crystal  symmetry  system  functional  cell volume per atom [A^3/atom]  measured
ordered SnSe0.25Te0.75  No. 123  -4.5% biaxial strain in the (001) plane  PET-OMat-S (machine-learned potential)  29  -
CdCl2  No. 166  -  PBE+D3(BJ)  25  volume 24.94 Å³/atom (diffraction)
HfNbTi2O8  No. 35  -  DFT (PBEsol)  11  -
V4CN3  P3m1  -  r2SCAN meta-GGA  11  -